Computed values

| Crystal | Space group | Method | Volume [Å³/atom] | observed |
|---|---|---|---|---|
| Cu₄ZrMg | F4̄3m, cubic | DFT (LDA) | 14 | - |
| nickel monosilicide | P6/mmm, hexagonal | DFT-r2SCAN | 12 | NiSi (Pnma): volume = 12.10 Å³/atom (diffraction) |